[DFT (r2SCAN)] MgCdZn₂Te₄ (space group #119): density of states within about 0.2 eV of the Fermi level = 0.408 states/eV per atom
[r2SCAN+rVV10] SrCdSCl₂ (space group #10): mean distance from the Cd site to its 6 nearest neighbours = 2.724 Å
[DFT (r2SCAN)] Mg₂SiGeO₆ (space group #1), under uniaxial strain of +0.75% in the [001] direction: lattice constant a = 2.891 Å, lattice constant b = 5.883 Å, lattice constant c = 6.574 Å, density = 3.824 g/cm³, mean distance to the nearest neighbour = 1.769 Å, shortest distance from Mg to its first shell of neighbours = 1.822 Å
[DFT (r2SCAN)] La₂ScAlO₆ (space group #87): lattice constant a = 5.524 Å, lattice constant c = 7.884 Å, density = 6.154 g/cm³, mean distance to the nearest neighbour = 2.037 Å
[hybrid DFT (HSE06)] Mg₃TeSe₂ (space group #71), under biaxial strain of +1% in the (010) plane: calculated band gap = 1.49 eV
[TASK] LaY₄Cd₅ (space group #123): density of states within about 0.2 eV of the Fermi level = 0.679 states/eV per atom
[DFT (r2SCAN)] Y2AuMg (space group Fm-3m): bulk modulus = 66 GPa
[DFT (PBEsol)] Sc₃Pd₂Zn₃Ga (space group #174): volume = 16.8 Å³/atom
[HSE06+D3] COSe (space group #160), under biaxial strain of +1.5% in the (101̄0) plane: lattice constant c = 6.127 Å, density = 2.255 g/cm³, mean distance to the nearest neighbour = 1.340 Å, shortest distance from C to its first shell of neighbours = 1.159 Å, longest distance from C to its first shell of neighbours = 1.159 Å, strain normal to the (10-10) plane = -0.722 %
[hybrid DFT (HSE06)] Sr₂Pd₂Ag (space group #15): volume = 24.9 Å³/atom
[DFT (PBEsol)] La₂Ti₂O₇ (space group #12): calculated band gap = 4.04 eV; vs experiment: La2Ti2O7 (monoclinic perovskite, P21): band gap = 3.8 eV
[PET-OMAD-S (machine-learned potential)] Hf₂Zn₃Si (space group #69): energy of formation = -0.38 eV/atom
[DFT (PBEsol)] MgRh₄In₃ (space group #65): energy of formation = -0.49 eV/atom
[DFT (LDA)] WPdSi (space group #62): density of states within about 0.4 eV of the Fermi level = 0.605 states/eV per atom
[DFT (PBEsol)] Cu₄InAl (space group #12): density = 8.185 g/cm³, mean distance to the nearest neighbour = 2.527 Å, lattice constant a = 8.927 Å, lattice constant b = 3.084 Å, lattice constant c = 6.216 Å, β of the conventional cell = 110.1 °
[rVV10] Ta₂MoSe₄Te₂ (space group #156), under biaxial strain of +1.5% in the (0001) plane: calculated band gap = 0.00 eV
[MS-PBEl] HfTiS₃Se (space group #8) (remark: doubtful): mean electron mass = 0.56 m_e
[mBJ] CaHF (space group #129): onset of strong absorption (10 per μm) = 6.542 eV, reflectance at 589 nm = 4.188 %, refractive index at 589 nm = 1.515, extinction coefficient at 589 nm = 0.000, refractive index at 193 nm = 1.977, extinction coefficient at 193 nm = 0.069
[PBEsol+SOC] ReIr₃ (space group #194) (remark: doubtful): density of states within about 0.2 eV of the Fermi level = 0.829 states/eV per atom
[PET-MAD-S 1.6 (machine-learned potential)] Pb₃SnS₄ (space group #65): volume = 26.3 Å³/atom
[DFT (r2SCAN)] Hf6Co4Cu5Au (space group Amm2), at 16 GPa: lattice constant a = 6.185 Å, lattice constant b = 11.34 Å, lattice constant c = 6.473 Å, density = 13.32 g/cm³, mean distance to the nearest neighbour = 2.492 Å, shortest distance from Cu to its first shell of neighbours = 2.484 Å
[DFT (r2SCAN)] HfZrTi2Ni4Si4 (space group Cm), +2.4% uniaxial strain along [100]: density of states within about 0.4 eV of the Fermi level = 0.595 states/eV per atom
[BLYP] B2 HfRu, under uniaxial strain of +3% in the [111] direction: volume = 17.9 Å³/atom; vs experiment: unstrained HfRu (Pm-3m): volume = 16.90 Å³/atom (diffraction)
[r2SCAN+rVV10] VPt₂Se₅Te (space group #156): lowest optical phonon at the zone centre (negative if imaginary) = 23.17 cm⁻¹
[SCAN+rVV10] BaSiN2 (space group I-42d): hole mass (harmonic mean over directions) = 0.742 m_e
[r2SCAN+D3(BJ)] SbAs5S3Se6 (space group Cm), -1.5% uniaxial strain along [100]: hole mass (harmonic mean over directions) = 0.701 m_e, energy relative to the unstrained cell = 2.589 meV/atom, uniaxial stress, positive in tension = -1.202 GPa
[DFT (r2SCAN)] Al₄SbSe₃ (space group #139): volume = 20.9 Å³/atom
[MGGAC] Cd₆TiO₈ (space group #225), 2 GPa: mean electron mass = 0.24 m_e
[DFT (PBEsol)] La₄Li₄SiGe₃ (space group #5): bulk modulus = 52 GPa
[DFT (r2SCAN)] Ba₂In₂O₅ (space group #46), under uniaxial strain of -1% in the [010] direction (remark: doubtful): hole mass (harmonic mean over directions) = 0.704 m_e
[DFT (r2SCAN)] Cu₃Ag₆In₂ (space group #12), in the unit cell of Au₃Ag₆In₂: density of states within about 0.4 eV of the Fermi level = 0.287 states/eV per atom
[MACE-MPA-0 (machine-learned potential)] UPt₂Si₂ (space group #129): energy of formation = -0.77 eV/atom